Simulation summary

Q: What does optB86b-vdW give for Sc5Ga3 (P63/mcm)?
A: The net magnetization is 0.00 μB per atom.

Task: estimate the revTPSS result for cubic CuF (F-43m, cubic).
Answer: net magnetization 0.04 μB per atom

Task: estimate the HSE06 result for NaYbP2S6 (P-1).
Answer: net magnetization 0.10 μB per atom

Q: What does PBEsol give for Ba2GdNbO6 (I4/m)?
A: The net magnetization is 0.70 μB per atom.

Q: What does LAK give for hexagonal GaTi₂ (P6₃/mmc, hexagonal)?
A: The net magnetization is 0.24 μB per atom.

Q: What does OFR2 give for Mo (Im-3m)?
A: The net magnetization is 0.00 μB per atom.

Task: estimate the PBE0 result for hexagonal V₆BaO₁₁ (P6₃/mmc, hexagonal).
Answer: net magnetization 0.56 μB per atom

Q: What does BEEF-vdW give for CrCl2 (Pnnm) (remark: in its own antiferromagnetic order)?
A: The net magnetization is 0.00 μB per atom.

Task: estimate the PBEsol result for orthorhombic Co₂Si.
Answer: net magnetization 0.14 μB per atom

Q: What does r2SCAN+rVV10 give for half-Heusler NiMnSb?
A: The net magnetization is 1.35 μB per atom.
Experimentally, it has a saturation moment per atom of 1.3 μB (C1b).

Task: estimate the MS2 result for Cu3Au-type Pt₃Sc.
Answer: net magnetization 0.00 μB per atom

Q: What does SCAN give for spinel Cr₂HgSe₄?
A: The net magnetization is 0.86 μB per atom.
Measurements on Cr2HgSe4 (Fd-3m) find a net moment of 0.857 μB/atom (give or take 0.1, at 2 K, by magnetometry, on a single crystal).

Task: estimate the r2SCAN+rVV10 result for YIG (Fe₅Y₃O₁₂).
Answer: net magnetization 0.25 μB per atom
When it is measured, the saturation moment per atom is 0.25 μB (garnet, approximate value).

Q: What does vdW-DF-cx give for C15 Co₂Nb?
A: The net magnetization is 0.00 μB per atom.

Q: What does BLYP give for δ-MoN (P63mc)?
A: The net magnetization is 0.00 μB per atom.

Q: What does vdW-DF2 give for C14 Cr₂Ti?
A: The net magnetization is 0.00 μB per atom.

Q: What does PBE give for L12-ordered Pt₃Cr?
A: The net magnetization is 0.68 μB per atom.
Measurements on Pt3Cr (Pm-3m) find a net moment of 0.63 μB/atom (from the magnetisation, on an annealed alloy).

Q: What does r2SCAN+rVV10 give for rhombohedral Fe₂LuO₄ (R-3m, rhombohedral) (remark: in its own antiferromagnetic order)?
A: The net magnetization is 0.00 μB per atom.
Experimentally, Fe2LuO4 (R-3m) has a saturation moment per atom of 0.4143 μB (charge-ordered layered rhombohedral-derived, magnetisation).

Q: What does vdW-DF3-opt2 give for orthorhombic Ga₂EuSe₄ (Fddd, orthorhombic)?
A: The net magnetization is 0.00 μB per atom.

Q: What does r2SCAN+D4 give for Eu3S4 (I-43d)?
A: The net magnetization is 2.71 μB per atom.

Q: What does r²SCAN give for trigonal FeI₂ (P-3m1, trigonal) (remark: in its own antiferromagnetic order)?
A: The net magnetization is 0.00 μB per atom.

Q: What does PBE0 give for kagome-staircase V₂Ni₃O₈?
A: The net magnetization is 0.15 μB per atom.

Q: What does LAK give for CaFeSi2O6 (C2/c)?
A: The net magnetization is 0.40 μB per atom.

Q: What does SCAN give for VNaSi₂O₆ pyroxene (remark: in its own antiferromagnetic order)?
A: The net magnetization is 0.00 μB per atom.